Simulation summary

Within PBEsol, MgCdSn2O6 (space group Pm) is found to have an average high-frequency dielectric constant of 4.011 and a mean long-wavelength refractive index of 2.003.
Within PBEsol, LuF<sub>3</sub> (lutetium fluoride) (space group Pm-3m, No. 221) (starting from the Pm-3m structure) is found to have an average high-frequency dielectric constant of 2.036, a mean long-wavelength refractive index of 1.427 and a birefringence Δn (n<sub>e</sub> − n<sub>o</sub>) of 0.000. Experimentally, LuF3 (Pnma) has an electronic permittivity of 2.367 (along b, 295 K, polarized infrared reflectance) and a refractive index of 1.525 (at 589 nm).